Within hybrid DFT (HSE06), AgAuSe in Cmme is found to have a heat of formation of -0.17 eV atom⁻¹.

Within DD-r2SCANH with spin-orbit coupling, Sr2PH in R-3m is found to have a DD-r2SCANH minimum direct gap minus fundamental gap of 0.11 eV.

Sr3Ca2Au2O8 in Fmmm was studied in DFT (r2SCAN), where its heat of formation equals -2.21 eV atom⁻¹.

Within r2SCAN+rVV10, BaMg$_2$PbSn in P4/nmm is found to have a V/N of 29.9 Å³/atom.

Within DFT (r2SCAN), Cs$_2$HgPdCl$_6$ in I4/mmm is found to have a m$_e$* of 1.78 mₑ.

Tl$_2$SnCl$_6$ (thallium hexachlorostannate) in Fm$\bar{3}$m (temperature: 600, doping: 21) was studied in DFT (r2SCAN), where its m*$_{cond}$ (p = 10²¹ cm⁻³, T = 600 K) equals 2.01 mₑ, its complexity factor N$_v$*K* for p-type doping of 10²¹ carriers/cm³ at 600 K equals 4.4 and its peak thermoelectric power factor (PF) for holes along the most favourable axis at 600 K with a constant relaxation time of 10 fs equals 63.9 μW/(cm K²).

PbPo$_6$Te$_2$ in R$\bar{3}$ was studied in DFT (r2SCAN), where its heat of formation equals -0.02 eV atom⁻¹.

Within r2SCAN+D3, BiCdO$_2$Br in I4mm is found to have a V/N of 18.8 Å³/atom.

Within DFT (r2SCAN), Sc$_2$NiPd in Fm$\bar{3}$m is found to have a bandwidth of hyperbolic dispersion of 0.00 eV, a C*$_{ab}$ of 13, a CIELAB lightness of 70, a CIELAB a* of 6, a CIELAB b* of 12 and a minimum plasma frequency over polarization directions of 6.53 eV.

Within DFT (r2SCAN), MgMn$_2$Sb$_2$ in P$\bar{3}$m1 is found to have a D$_{calc}$ of 5.20 g cm⁻³, an E$_{compound}$ − E$_{competing}$ phases of 39 meV per atom and a cohesion energy of 2.92 eV atom⁻¹.

Within r2SCAN+rVV10, CaHSI in Ima2 is found to have a heat of formation of -1.35 eV atom⁻¹.

Hf$_2$PS in P$\bar{6}$m2 was studied in PBEsol with the coupling to phonons, where its Sommerfeld constant γ equals 10.51 mJ/(mol K²).

Within DFT (r2SCAN), Ca$_2$NH (dicalcium nitride hydride) in Fd$\bar{3}$m is found to have a heat of formation of -0.94 eV atom⁻¹.

YbNiGeH in P4/nmm was studied in DFT (PBEsol), where its net spin moment equals 0.00 μ_B/atom.

HgTaS$_2$ in Pbcm (wavelength: 835, thickness: 10) was studied in DFT (r2SCAN), where its minimum plasma frequency over polarization directions equals 0.94 eV, its ratio of the two largest principal plasma energies (smaller/larger) equals 0.52, its width of the transparency window above the lowest plasmon equals 0.00 eV, its optical reflectivity at a wavelength of 835 nm equals 46 %, its quasi-static Q$_{LSPR}$ (−ε$_1$/ε$_2$) at 835 nm equals 0.44 and its CIELAB lightness equals 55.

Within DFT (PBEsol), CaZn$_2$Ge$_2$ in I4/mmm is found to have a net spin moment of 0.00 μ_B/atom.

Within r2SCAN+rVV10, LuHf$_2$Nb$_3$In$_2$ in P4/mmm is found to have a D$_{calc}$ of 10.40 g cm⁻³, an E$_{compound}$ − E$_{competing}$ phases of 18 meV per atom, a cohesion energy of 5.65 eV atom⁻¹ and a DOS at E$_F$ of 0.83 per eV per atom.

Within DFT (r2SCAN), MgB$_8$O$_6$ in C2/m is found to have a computed E$_g$^dir of 2.30 eV.

Within r2SCAN+rVV10, Cs$_2$MgI$_2$Br$_2$ in I4/mmm is found to have an orientation-averaged dn/dp of 32.08 10⁻³ per GPa, a highest AO figure of merit for longitudinal acoustic waves of 40.7 10⁻¹⁵ s³/kg and a Brillouin figure (n⁷p²/ρv)_max of 338 10⁻⁹ m² s/kg.

sulvanite-type copper tantalum telluride was studied in DFT (PBE), where its net spin moment equals 0.00 μ_B/atom.

Within DFT (PBEsol), TiMoH4 in P4/mmm is found to have a V/N of 6.9 Å³/atom.

Within r2SCAN+rVV10, CdCN$_2$ (cadmium carbodiimide) in R$\bar{3}$m is found to have a D$_{calc}$ of 4.85 g cm⁻³, an E$_{compound}$ − E$_{competing}$ phases of -27 meV per atom and a cohesion energy of 4.71 eV atom⁻¹.

Cs2SrTa2O7 in R-3m was studied in hybrid DFT (HSE06), where its computed E$_g$^dir equals 5.33 eV.

YPt$_2$ in Fd$\bar{3}$m was studied in DFT (r2SCAN), where its V/N equals 18.6 Å³/atom. Measurements on it find a volume of 18.34 Å³/atom (diffraction).